Computed values

CoF4Li (space group P2_1/c, no. 14) | GGA-PBE | net magnetization 0.0 Bohr magnetons per atom
Hf2OsRe3 (space group P6_3/mmc, no. 194) | r²SCAN | mass density 18.08 g/cm3 | formation energy with respect to competing phases 42 meV per atom | cohesive energy 7.70 eV/atom | density of states at the Fermi level 0.68 per eV per atom
CuKTe (space group P6_3/mmc, no. 194), gap: HSE06, wavelength: 589, thickness: 500 | r2SCAN with spin-orbit coupling, by independent particles and with the shift to HSE06's gap | difference in optical absorption threshold between polarizations including spin-orbit interaction 1.86 eV | solar cell efficiency limit η_max at 500 nm absorber thickness including spin-orbit interaction 28.4 % | ion-clamped dielectric constant (independent-particle approximation, SOC included) 6.14
AsFeNiO5 (space group C2/c, no. 15) | r2SCAN+U | mass density 4.77 g/cm3 | formation energy with respect to competing phases 14 meV per atom
F6MoW (space group Fm-3m, no. 225) | r2SCAN+U | maximum local magnetic moment 1.74 Bohr magnetons | saturation magnetization 0.00 T | lowest energy among non-FM spin configurations, referenced to FM -104 meV per magnetic atom
CsBrCl2 (space group R-3m) | r2SCAN+rVV10 | net magnetization 0.0 Bohr magnetons per atom
CrCuMnO4 (space group Imma, no. 74) | HSE | HSE06 band gap 0.26 eV
O7P2Tc (space group P2_1, no. 4) | r²SCAN | atomic volume 13 A^3/atom
Ni7O8 (space group Pmmm, no. 47) | r2SCAN+U | maximum local magnetic moment 1.67 Bohr magnetons | saturation magnetization 0.00 T | lowest energy among non-FM spin configurations, referenced to FM -75 meV per magnetic atom
BaCaTe5Y2 (space group Cmcm, no. 63) | r2SCAN+rVV10 | net magnetization 0.0 Bohr magnetons per atom
BaCr2NdO6 (space group Fm-3m, no. 225) | GGA-PBE | E_form -2.5 eV/atom
O3PbSn (space group Pnma, no. 62) | HSE | calculated band-gap energy 3.1 eV; vs lab value: O3PbSn (Fd-3m): band gap 2.8 eV (powder, UV-vis diffuse reflectance)